Ta4W2Ti3 (P-3m1, No. 164), using the Ta4W2Mo3 cell parameters
functional: DFT-HSE06
calculated band gap: 0.00 eV

CaCdO2 (P3121, No. 152), using the SrCdO2 cell parameters
functional: DFT-PBEsol
calculated band gap: 1.38 eV
experimental value: unstrained Cd0.5Ca0.5O (alloy, Fm-3m): optical gap 2.83 eV

Nb2NiSi2 (P4/mbm, No. 127)
functional: DFT-HSE06
calculated band gap: 0.00 eV

LiAgIn2S4 (I-4, No. 82), using the LiAgGa2S4 cell parameters
functional: DD-r2SCANH
calculated band gap: 3.18 eV

Mg2CdZnTe4 (R3m, No. 160)
functional: B1WC
calculated band gap: 2.07 eV

CsClF6 (R-3)
functional: HSE12
calculated band gap: 4.97 eV

PbSnTe2 (R3m, No. 160), uniaxial strain ε = -2.4% along [1-100]
functional: HISS
calculated band gap: 0.51 eV

NbTiRuC (P-6m2, No. 187)
functional: DFT-HSE06
calculated band gap: 0.00 eV

Fe2Pd4CuPt (Cmmm), at 16 GPa
functional: DFT-HSE06
calculated band gap: 0.00 eV

BaIn2PbO6 (R-3, No. 148)
functional: AM05
calculated band gap: 1.99 eV

Ga2Se2Te (I41md), -1% uniaxial strain along [001]
functional: DFT-HSE06
calculated band gap: 2.63 eV

Au2Al2Se3Te (C2, No. 5)
functional: DD-r2SCANH
calculated band gap: 2.12 eV

ordered Sc0.5In0.5N (R-3m, No. 166), pressure: 10 GPa
functional: DFT-HSE06
calculated band gap: 3.10 eV

Fr2NbOF5 (I4mm, No. 107), uniaxial strain ε = -4.5% along [100]
functional: r2SCAN+rVV10
calculated band gap: 4.92 eV

Al2WO6 (P-31m, No. 162), (0001) in-plane biaxial strain of -3.6%
functional: AM05
calculated band gap: 2.71 eV

LiGaSSe (I212121, No. 24)
functional: r2SCANh
calculated band gap: 3.79 eV

LaSeO3F (P-1, No. 2), ε = -4.5% along [001], all other strain components zero
functional: evGW0@r2SCAN
calculated band gap: 7.18 eV

La2PtAl (Amm2, No. 38)
functional: rev-vdW-DF2
remark: doubtful: it relaxed to a cell whose proportions differ from the given one's by over 8%
calculated band gap: 0.00 eV

HfNbRuZn (I4/mmm, No. 139)
functional: DFT-PBEsol
calculated band gap: 0.00 eV

Zn3GeN (Pm-3m, No. 221)
functional: DFT-r2SCAN
calculated band gap: 0.00 eV

AgAuIn2 (P-3m1)
functional: WC
calculated band gap: 0.00 eV

ZrTe2S6 (C2/m, No. 12)
functional: r2SCAN+SOC
calculated band gap: 1.06 eV

AgInTe2 (I-42d, No. 122), pressure: 1 GPa
functional: DFT-HSE06
calculated band gap: 1.04 eV
experimental value: AgInTe2 (I-42d) at ambient pressure: band gap 1.04 eV

In6NP5 (Pmm2, No. 25)
functional: DFT-HSE06
calculated band gap: 0.40 eV

As2Se3 (C2/m)
functional: HSE06+D3(BJ)
calculated band gap: 0.96 eV
experimental value: As2Se3 (amorphous): optical gap 1.8 eV (300 K, optical absorption)

OsSbS (P21/c, No. 14)
functional: optPBE-vdW
calculated band gap: 1.17 eV
experimental value: band gap 1.2 eV (thermal gap, from data above 700 K, resistivity vs temperature)

Mg2SnHg3Se3Te3 (Cm)
functional: DFT-HSE06
calculated band gap: 1.28 eV

ordered ZrIn0.5Al0.5 (P4/mmm, No. 123), (100) in-plane biaxial strain of -0.5%
functional: HISS
calculated band gap: 0.00 eV

Ba2HFCl2 (P-4m2, No. 115), using the Sr2HFCl2 cell parameters
functional: HSE12
calculated band gap: 5.05 eV

BaAg3Pb (Fmm2, No. 42)
functional: DFT-HSE06
calculated band gap: 0.00 eV

Be2Zn2TeS3 (Pm, No. 6)
functional: DFT-r2SCAN
calculated band gap: 2.31 eV

HHgCl3 (P-1, No. 2), pressure: 1.5 GPa
functional: HSE06+D3
calculated band gap: 4.22 eV